Calculated properties

Q: What does PBEsol give for AuNiS2 in P2/c, No. 13?
A: The mean density of states in a window of roughly ±0.2 eV centred on E_F is 0.542 states/eV per atom and the energy relative to the C2/c phase is 13.73 meV atom⁻¹.

Task: estimate the PET-OMat-S (machine-learned potential) result for Mo2N2SiW in P4mm, No. 99.
Answer: atomic volume 11.8 Å^3/atom

Q: What does HSE06 give for Cu3Pd5 in P63/mcm, No. 193?
A: The mean density of states in a window of roughly ±0.4 eV centred on E_F is 0.449 states/eV per atom and the energy relative to the P4/mmm phase is 123.7 meV atom⁻¹.

Task: estimate the MS2 result for Mn3SeTe3Zn in P3m1, No. 156 (with the lattice vectors of Cd3ZnSeTe3).
Answer: net magnetic moment μ 1.88 μB per atom

Task: estimate the r2SCAN result for Au4Mg3Ta in P4/mmm, No. 123.
Answer: mean density of states in a window of roughly ±0.2 eV centred on E_F 0.367 states/eV per atom, Voigt–Reuss–Hill shear modulus 46.34 GPa, E_VRH 122.3 GPa, elastic stiffness constant C11 158.3 GPa, elastic stiffness constant C12 89.57 GPa and elastic stiffness constant C13 97.26 GPa

Task: estimate the PBEsol result for Fe4Ir in I4/m, No. 87 (+2.4% (100) biaxial strain, out-of-plane dimension fixed).
Answer: net magnetic moment μ 2.16 μB per atom

Task: estimate the PBEsol result for Co4Pd3Ni3 in P3m1 (+2% uniaxial strain along [11-20], other dimensions held).
Answer: mean density of states in a window of roughly ±0.2 eV centred on E_F 1.170 states/eV per atom, spin polarization near E_F -68.78 %, max. atomic spin moment m_s 1.901 μ_B, elastic strain energy 4.937 meV atom⁻¹ and uniaxial normal stress (compression negative) 6.229 GPa

Q: What does optB88-vdW give for Mo5Ti3 in P4/mmm, No. 123 (remark: doubtful: it includes the strain energy of another functional's geometry)?
A: The enthalpy of formation is -0.15 eV/atom.

Q: What does PET-OMAD-S (machine-learned potential) give for AlGaIn2Sb4 in P3m1, No. 156?
A: The incompressibility is 44 GPa.

Q: What does PET-OMat-S (machine-learned potential) give for Cr2AlN in P63/mmc?
A: The lowest zone-center optical phonon frequency (negative if imaginary) is 80.03 cm-1.

Task: estimate the PBEsol result for Ag2BeGeSe4 in Ama2, No. 40.
Answer: mean density of states in a window of roughly ±0.4 eV centred on E_F 0.392 states/eV per atom

Task: estimate the rVV10 result for Te6TiVZr in Cm, No. 8 (-0.8% biaxial strain parallel to (001)).
Answer: mean density of states in a window of roughly ±0.2 eV centred on E_F 0.600 states/eV per atom, spin polarization near E_F 56.82 %, max. atomic spin moment m_s 1.572 μ_B, elastic strain energy 0.784 meV atom⁻¹ and average in-plane normal stress (+ tensile, − compressive) -0.594 GPa

Task: estimate the r2SCAN result for BaIn2O4 in P21/m, No. 11.
Answer: enthalpy of formation -2.20 eV/atom

Q: What does PBEsol give for HfNbO6Sr2 in P4/mmm, No. 123?
A: The atomic volume is 13.4 Å^3/atom.

Task: estimate the r2SCANh result for BaOSe2Si in P212121, No. 19.
Answer: calculated direct band gap 4.099 eV

Q: What does MVS give for FeNi2Te4 in C2/m, No. 12?
A: The mean density of states in a window of roughly ±0.2 eV centred on E_F is 0.772 states/eV per atom, the spin polarization near E_F is -29.92 % and the max. atomic spin moment m_s is 2.449 μ_B.

Q: What does HSE06+D3(BJ) give for C4H8Cl2N8Zn in P21/c (at 6 GPa)?
A: The calculated direct band gap is 5.690 eV and the hole effective mass (harmonic mean over directions) is 5.778 mₑ.

Q: What does PET-OMat-S (machine-learned potential) give for Co3NiPd2Pt2 in I-4m2, No. 119?
A: The lowest zone-center optical phonon frequency (negative if imaginary) is 88.68 cm-1.

Q: What does SevenNet-0+D3(BJ) (machine-learned potential) give for CdBiO2F in P21/m?
A: The Voigt–Reuss–Hill shear modulus is 17.86 GPa, the E_VRH is 46.50 GPa and the Poisson's ratio from the Hill-averaged bulk and shear moduli is 0.302.

Task: estimate the r2SCAN-L result for N2SU2 in P-3m1, No. 164.
Answer: mean density of states in a window of roughly ±0.2 eV centred on E_F 0.906 states/eV per atom, spin polarization near E_F 99.89 % and max. atomic spin moment m_s 1.977 μ_B
When it is measured, the ordered moment is 1.4 μB (for U, 4 K, neutron diffraction).

Task: estimate the vdW-DF-C09 result for BS in Fmm2, No. 42.
Answer: atomic volume 13.8 Å^3/atom

Q: What does rev-vdW-DF2 give for SiSe in P63mc?
A: The atomic volume is 26.5 Å^3/atom.

Task: estimate the PET-OMat-S (machine-learned potential) result for NaLi2AcP2 in P-3m1 (-0.8% uniaxial strain along [0001]).
Answer: elastic strain energy 0.313 meV atom⁻¹ and uniaxial normal stress (compression negative) -0.650 GPa

Task: estimate the PET-MAD-S 1.6+D3(BJ) (machine-learned potential) result for Al5InP6 in C222, No. 21 (-2.25% biaxial strain parallel to (001)).
Answer: elastic strain energy 8.028 meV atom⁻¹ and average in-plane normal stress (+ tensile, − compressive) -2.838 GPa